DFT results

According to hybrid DFT (HSE06), LaAuSe2 (Pnnm) has a volume of 28.9 Å³/atom. At the DFT (PBEsol) level, RaSrBr4 (R-3m) (+2% biaxial strain in the (0001) plane) shows a volume of 36.4 Å³/atom. According to HSE03, ordered In0.8Al0.2P (Imm2, #44) has a volume of 24.6 Å³/atom. According to DFT-LDA, potassium hexafluoroplumbate(IV) (P-3m1, #164) has a volume of 14.4 Å³/atom. At the CAM-B3LYP level, Ag1 Al1 In4 Se8 (P-42m, #111) shows a volume of 29.4 Å³/atom. According to DFT (r2SCAN), Ge1 Mg1 Mn1 (P4/nmm, #129) has a volume of 17.6 Å³/atom. Experiment gives it a volume of 17.14 Å³/atom (diffraction). At the LAK level, Au2 Ru1 Ti1 (P4/mmm, #123) shows a volume of 16.4 Å³/atom. According to DFT (PBEsol), Al6 Nb1 Ti1 (P4/mmm, #123) has a volume of 15.6 Å³/atom.